DFT results

PBEsol+D3 gives neutral Ga on the Al site (site 2 of 3) in rhombohedral GaAl$_{3}$O$_{6}$ in R3 (pure-element reservoirs, 40-atom supercell) (remark: doubtful: it includes the strain energy of another functional's geometry) a formation energy E$_{f}$ of 2.86 eV.

optB88-vdW predicts that a neutral S monovacancy (site 2 of 2) in trigonal SnSSe in P3m1 (pure-element reservoirs, 24-atom supercell) (remark: doubtful: it includes the strain energy of another functional's geometry) has a formation energy E$_{f}$ of 1.49 eV.

LDA gives CdPb in R-3m a DOS within ~0.2 eV of E$_{F}$ of 0.424 states/eV per atom.

GGA-PBE gives an orthorhombic Nb$_{2}$TiC$_{3}$(010) slab in Immm (4.4 Å thick film) a surface energy γ of 1.67 J/m².

GGA-PBEsol predicts that triclinic TiSnSe$_{4}$O$_{12}$ in P$\bar{1}$ has an average nearest-neighbor distance around Ti (CN = 6) of 1.947 angstrom.

GGA-PBEsol gives a Zr-for-Hf substitution in MoSi2-type Hf$_{2}$Cu in I4/mmm (1 in every 18 substituted) a DOS within ~0.4 eV of E$_{F}$ of 0.608 states/eV per atom.

PBE+D3(BJ) predicts that MgIn2Se4 in R-3m has a cell volume per atom of 27.0 A^3/atom.

GGA-PBE predicts that a D023 ZrAl$_{3}$(100) slab in I4/mmm (4.0 Å thick film) (remark: doubtful: it includes the strain energy of another functional's geometry) has a surface energy γ of 1.78 J/m².

LDA gives the (100) surface of ZrO2 in P42/nmc (3.6 Å film) an ionisation energy of 6.46 eV.

GGA-PBEsol predicts that an orthorhombic WMo(010) slab in Cmmm (6.7 Å thick film) (remark: doubtful) has a DOS within ~0.2 eV of E$_{F}$ of 0.881 states/eV per atom.

rev-vdW-DF2 gives SiGeP2Br2 in C2 a lattice parameter along the a axis of 7.481 angstrom, a lattice constant b of 11.41 angstrom, a cell parameter along the c axis of 4.992 angstrom, a density ρ of 3.150 g/cc, an average nearest-neighbor distance ⟨d$_{NN}$⟩ of 2.225 angstrom and an average nearest-neighbor distance around Si (CN = 2) of 2.236 angstrom.

GGA-PBEsol gives an orthorhombic Ga$_{3}$AsBi$_{2}$(010) slab in Imm2 (19.4 Å thick film) an average nearest-neighbor distance ⟨d$_{NN}$⟩ of 2.561 angstrom, a distance between the top and bottom atomic planes of the slab of 17.78 angstrom and a shortest interatomic distance of 2.449 angstrom.

LDA gives monoclinic MgZnO$_{2}$ in Cm a calculated minimum direct energy gap of 2.074 eV. In experiments on MgZnO2 (alloy, P63mc), the band gap is 4.5 eV (film).

r²SCAN predicts that monoclinic NbVMoO$_{8}$ in Cm has a formation energy of -2.47 eV atom⁻¹.

GGA-PBEsol predicts that a neutral O interstitial defect in face-centered cubic Pd (supercell of 27 atoms) (remark: doubtful) has a DOS within ~0.4 eV of E$_{F}$ of 1.544 states/eV per atom.

GGA-PBEsol predicts that ThNi in Pnma has a DOS within ~0.4 eV of E$_{F}$ of 0.958 states/eV per atom.

r²SCAN gives monoclinic In$_{3}$Ga$_{2}$P$_{3}$As$_{2}$ in Cm a direction-averaged hole mass m$_{h}$ (harmonic mean) of 0.117 mₑ.

GGA-PBE predicts that a trigonal Si$_{2}$CGe(11$\bar{2}$0) slab in P3m1 (6.8 Å thick film) has a conduction band minimum below the vacuum level of 4.34 eV.

SevenNet-l3i5 (machine-learned potential) predicts that tetragonal CdHg$_{4}$Te$_{5}$ in I$\bar{4}$m2 has a bulk modulus of 34 GPa.

vdW-DF-C09 gives a neutral Se-on-Te antisite (site 1 of 2) in Ge4SSeTe2 in Pm (under -1.5% of biaxial strain in the (010) plane (on the ordered crystal's own axes), 32-atom cell, from the pure elements) (remark: doubtful: it includes the strain energy of another functional's geometry) a formation energy E$_{f}$ of -0.66 eV.

r²SCAN predicts that the (11-20) surface of Y3C2I in P-3m1 (3.7 Å film) (remark: doubtful: it includes the strain energy of another functional's geometry) has a surface energy γ of 1.01 J/m².

GGA-PBEsol gives the (11-20) surface of InAlO3 in R3c (10.3 Å film) a conduction band minimum below the vacuum level of 4.82 eV.

GGA-PBEsol gives a tetragonal Sn$_{3}$Si(110) slab in I$\bar{4}$2d (8.4 Å thick film) a surface energy γ of 0.57 J/m².

GGA-PBEsol gives a Bi-for-Si substitution in orthorhombic PtPdGeSi in Pmn2$_{1}$ (12.5% Bi doping) a lattice parameter along the a axis of 3.609 angstrom, a lattice constant b of 5.743 angstrom, a cell parameter along the c axis of 6.135 angstrom, an average of the 8 shortest interatomic distances from the doping site of 2.813 angstrom and a change in cell volume per atom of 3.337 %.

GGA-PBEsol gives a γ-Ni(001) slab (3.5 Å thick film) a DOS within ~0.2 eV of E$_{F}$ of 1.682 states/eV per atom, a spin polarisation near the Fermi level of -76.70 % and a maximum local spin moment of 0.698 μB.

GGA-PBE predicts that a delafossite CuScO$_{2}$(10$\bar{1}$0) slab in R$\bar{3}$m (5.5 Å thick film) has a conduction band minimum below the vacuum level of 4.38 eV.

PBE0@PBE gives monoclinic Ga$_{3}$P$_{2}$As in Cm a calculated band gap E$_{g}$ of 2.70 eV.

GGA-PBEsol predicts that monoclinic HfVO$_{4}$ in P2$_{1}$/c (remark: without LO-TO splitting) has a maximum zone-center phonon frequency (no LO-TO splitting) of 761 cm-1.

GGA-PBE gives monoclinic GeCSi$_{10}$ in Cm a bulk modulus of 95 GPa.

LDA gives the (10-10) surface of V2AlC MAX phase in P63/mmc (12.6 Å film) (remark: doubtful: it includes the strain energy of another functional's geometry) a surface energy γ of 3.53 J/m².

GGA-PBE gives Mo3MnAl2 in P4mm a calculated band gap E$_{g}$ of 0.00 eV.

HSE06@PBE predicts that a trigonal CdZnSe$_{2}$(11$\bar{2}$0) slab in P3m1 (8.3 Å thick film) has a conduction band minimum below the vacuum level of 3.78 eV.